Au (Fm-3m), +1.5% equibiaxial strain in (001)
functional: GGA-PBE
volume: 18 Å³ per atom
measured: unstrained Au (Fm-3m): volume 16.96 Å³/atom (diffraction)

Zn2PBr (P3m1), at the lattice parameters of Zn2PCl
functional: r2SCAN+D3(BJ)
theoretical band gap: 0.2 eV

W3MoGeSi7 (Cm), +1.2% equibiaxial strain in (001)
functional: r2SCAN meta-GGA
longest distance from Ge to its first shell of neighbours: 2.698 Å
strain normal to the (001) plane: -0.517 %

WMoS4, nanosheet, strained +1.5% along both in-plane axes
functional: PBEsol+SOC
electron affinity: 4.2 eV

BN (P-6m2), strained +1.5% in shear between [1-100] and [0001]
functional: GLLB-SC
theoretical smallest direct gap: 7.538 eV
measured: BN (hexagonal (h-BN), P63/mmc): smallest direct gap 6.4 eV (film, 300 K, photocurrent spectroscopy)

WSSe (Cm), ε_[010] = +1.5%, uniaxial
functional: PBE+D3(BJ)
lattice constant a: 12.63 Å
lattice constant b: 3.268 Å
lattice constant c: 5.556 Å
density: 8.647 g/cm³
mean distance to the nearest neighbour: 2.448 Å
shortest distance from S to its first shell of neighbours: 2.400 Å

Ta2WMoC4 (Amm2), -1.5% biaxial strain in the (010) plane
functional: PET-OMat-S (machine-learned potential)
energy relative to the unstrained cell: 10.78 meV/atom
mean in-plane stress, positive in tension: -10.57 GPa

IF3 (Cmc2_1)
functional: DFT-LDA
remark: doubtful
hole mass (harmonic mean over directions): 1.276 m_e

PbC5 (P3m1)
functional: r2SCAN meta-GGA
density of states within about 0.2 eV of the Fermi level: 0.147 states/eV per atom

CoV2 (Fm-3m)
functional: DFT-LDA
density: 6.688 g/cm³
mean distance to the nearest neighbour: 2.349 Å
lattice constant a: 5.426 Å
mean distance from the V site to its 4 nearest neighbours: 2.349 Å

TaNb2N3 (P-6m2)
functional: r2SCAN meta-GGA
volume: 11 Å³ per atom

Ta4CN (P312)
functional: GGA-PBEsol
density of states within about 0.4 eV of the Fermi level: 0.320 states/eV per atom
energy relative to the P31m order: -15.67 meV/atom

cubic SnTe
functional: AM05
longitudinal speed of sound in a polycrystal: 3.613 km/s
transverse speed of sound in a polycrystal: 2.153 km/s
elastic Debye temperature: 225.3 K
measured: longitudinal speed of sound 3005 m/s, transverse speed of sound 1838 m/s, Debye temperature 175 K (cubic NaCl, calorimetric, 3-D Debye fit to heat capacity, 50 K to room temperature)

NaFeAs (P4/nmm)
functional: optB88-vdW
volume: 17 Å³ per atom

GaAl3As4 (P-3m1), -2.4% equibiaxial strain in (11-20)
functional: GGA-PBEsol
volume: 18 Å³ per atom

Sc3Ga2AlN6 (P3m1), +3% biaxial strain in the (0001) plane
functional: MACE-MPA-0 (machine-learned potential)
energy relative to the unstrained cell: 13.59 meV/atom
mean in-plane stress, positive in tension: 5.272 GPa

FeI2, nanosheet
functional: HSE03
remark: doubtful: the run may have ended in a false, metastable or unconverged electronic or spin state
largest spin moment on one atom: 3.578 μB

BaGa2H2 (P-3m1), ε_[0001] = +1.5%, uniaxial
functional: GGA-PBEsol
theoretical band gap: 0.0 eV

hcp Mo
functional: MACE-MPA-0 (machine-learned potential)
lowest optical phonon at the zone centre (negative if imaginary): -64.87 cm⁻¹

SnGe4SiN8 (Pm), ε_[100] = -2.4%, uniaxial
functional: GGA-PBEsol
mean electron effective mass: 0.27 electron masses

LaLuAl2O6 (I-42m)
functional: r2SCAN meta-GGA
theoretical smallest direct gap: 4.433 eV

TiSi2O6 (C2)
functional: rigid-ion Morse (force field)
volume: 14 Å³ per atom

FeNiB2 (I-4m2), +2.4% equibiaxial strain in (100)
functional: GGA-PBE
density of states within about 0.2 eV of the Fermi level: 0.593 states/eV per atom
spin polarisation near the Fermi level: -22.83 %
largest spin moment on one atom: 1.379 μB
energy relative to the unstrained cell: 10.84 meV/atom
mean in-plane stress, positive in tension: 8.938 GPa

InGaNAs (R3m)
functional: PET-OMat-S (machine-learned potential)
formation energy: -0.1 eV per atom

cubic HfO2
functional: GGA-PBE
volume: 11 Å³ per atom
measured: volume 11.15 Å³/atom (diffraction)

rutile GeO2 (P4_2/mnm), +1% equibiaxial strain in (001)
functional: PBE+D3(BJ)-ATM
remark: without LO-TO splitting
highest zone-center phonon frequency: 788 cm⁻¹
measured: unstrained GeO2 (rutile-type, P42/mnm): highest zone-centre phonon 873 cm⁻¹ (300 K, micro-Raman spectroscopy)

Mg2ZrTiO6 (P4/mmm)
functional: rigid-ion Morse (force field)
shear modulus (Hill average): 93.12 GPa
Young's modulus (Hill average): 237.5 GPa
elastic constant C11: 299.7 GPa
elastic constant C12: 147.7 GPa
elastic constant C13: 79.79 GPa
elastic constant C33: 372.6 GPa

TiPtSTe3, nanosheet
functional: GGA-PBE
remark: doubtful
work function: 4.4 eV

In5GaAl2N6Sb2 (Pm)
functional: r2SCAN meta-GGA
volume: 17 Å³ per atom

RbKBrI (P4/mmm), +1.2% biaxial strain in the (001) plane
functional: GGA-PBE
strain normal to the (001) plane: -0.381 %

Hf2ZrS3Se3 (P3m1), -0.75% biaxial strain in the (0001) plane
functional: r2SCAN+D3(BJ)
mean electron effective mass: 0.46 electron masses

C (Fd-3m)
functional: GGA-PBE
static dielectric constant: 6
measured: static permittivity 5.68 (diamond, bulk)